crystal & symmetry & case & theory & remark & volume [Å3/atom] & expt. \\
\hline
Sr$_{5}$MgS$_{6}$ & C2/m & -1.2% [010] uniaxial strain & hybrid DFT (HSE06) & - & 25.7 & - \\
Ru2Ni2Co & Immm & - & DFT (r2SCAN) & - & 11.8 & - \\
A15 Ti$_{3}$Pd & - & - & PET-OMat-S (machine-learned potential) & - & 16.2 & - \\
Mg4AuCu & I422 & - & AM05 & - & 18.7 & - \\
InPO4 & I-4 & - & N12 & - & 18.4 & InPO4 (Cmcm): volume 11.75 Å³/atom (diffraction) \\
TiMnRhPb & F$\bar{4}$3m & - & vdW-DF3-opt2 & - & 15.3 & - \\
BeHg$_{3}$TeS$_{3}$ & R3m & -2.4% [1$\bar{1}$00] uniaxial strain & mBEEF & - & 24.8 & - \\
beta-PbO$_{2}$ & - & - & WC & - & 14.8 & volume 13.88 Å³/atom (diffraction) \\
CSi$_{5}$ & Imm2 & - & DFT (PBEsol) & - & 16.2 & - \\
Sn$_{6}$Se$_{2}$TeS$_{3}$ & C2 & - & r2SCAN+SOC & doubtful: the cells may differ in a second way, such as a distortion that only some of them made, so their differences needn't come from the stated change & 27.5 & - \\
MnFe$_{2}$Co & R$\bar{3}$m & - & BEEF-vdW & - & 12.0 & - \\
CsK$_{4}$H$_{5}$ & C2/m & (001)-plane biaxial strain: -1% & DFT (PBEsol) & - & 23.4 & - \\